We ran r2SCAN on L12 TiIr3 (Pm-3m) ((111) in-plane biaxial strain of +2%) and found that its density of states within about 0.2 eV of the Fermi level is 0.688 states/eV per atom, its mean Fermi velocity is 4.699 10⁵ m/s, its energy relative to the unstrained cell is 24.34 meV/atom and its mean in-plane stress, positive in tension is 12.93 GPa.

We ran rMS-RPBEl on Ca1 Cu1 P1 (P6_3/mmc) and found that its density of states within about 0.2 eV of the Fermi level is 0.120 states/eV per atom.

We ran HSE06 on Fe2 Ir1 Ru1 Sn4 Sr2 (C222) and found that its density of states within about 0.2 eV of the Fermi level is 0.318 states/eV per atom, its spin polarisation near the Fermi level is 35.85 % and its largest spin moment on one atom is 3.296 μB.

When Mo2TaNbC4 (Pmmm) is calculated with r2SCAN+SOC, the density of states within about 0.2 eV of the Fermi level is 0.469 states/eV per atom.

We ran WC on ordered Ti0.5Zr0.5TaGe (I4mm) and found that its density of states within about 0.2 eV of the Fermi level is 0.524 states/eV per atom.

We ran r2SCAN+SOC on HfNb2Al (P4/mmm) and found that its density of states within about 0.2 eV of the Fermi level is 0.916 states/eV per atom and its mean Fermi velocity is 3.115 10⁵ m/s.

Measurements on unstrained Mn3Ge (Pm-3m) find an ordered moment of 0.87 μB (powder, for Mn, saturation magnetisation per Mn). When L12 Mn3Ge ([001] axis strained uniaxially by -2.4%) is calculated with LDA, the density of states within about 0.2 eV of the Fermi level is 1.554 states/eV per atom, the mean Fermi velocity is 1.388 10⁵ m/s, the spin polarisation near the Fermi level is -15.39 % and the largest spin moment on one atom is 2.203 μB.

We ran AM05 on Li1 O8 (C2) ((001) in-plane biaxial strain of -0.8%) and found that its density of states within about 0.2 eV of the Fermi level is 0.281 states/eV per atom.